* intermetallic Ni3Au2Zn3 (space group P-4m2), ε_[001] = -0.75%, uniaxial: DFT-PBEsol average volume per atom 13.0 Å³/atom
* magnesium chromium oxide Mg3CrO6 (space group R3): LDA+U average volume per atom 9.6 Å³/atom
* W3VS6Te2 (space group Imm2): rVV10 average volume per atom 20.4 Å³/atom
* Hf2ZnAl (space group Amm2): r2SCAN+SOC average volume per atom 18.5 Å³/atom
* vanadium zinc aluminum carbide V4ZnAlC2 (space group P-6m2): CHGNet 0.3.0 (machine-learned potential) average volume per atom 12.1 Å³/atom
* indium antimonide InSb (space group P63/mmc), pressure: 1 GPa: DFT-PBEsol average volume per atom 27.3 Å³/atom [experiment: InSb (F-43m) at ambient pressure: volume 33.98 Å³/atom (diffraction)]
* TiSi3O8 (space group P2/m): revTPSS average volume per atom 8.6 Å³/atom
* V4ZnC2As (space group P-6m2), ε_[11-20] = -0.75%, uniaxial: DFT-PBEsol average volume per atom 11.6 Å³/atom
* GeS2 (space group P42/nmc): rVV10 average volume per atom 22.7 Å³/atom [experiment: GeS2 (I-42d): volume 22.88 Å³/atom (diffraction)]
* gold tin phosphide Au2SnP2 (space group P-3m1): DFT-PBEsol average volume per atom 19.3 Å³/atom
* potassium nickel zinc fluoride K3Ni2ZnF9 (space group P63/mmc): PBE+U average volume per atom 14.2 Å³/atom
* intermetallic TaCoIrAl5 (space group Pmm2): DFT-r2SCAN average volume per atom 14.2 Å³/atom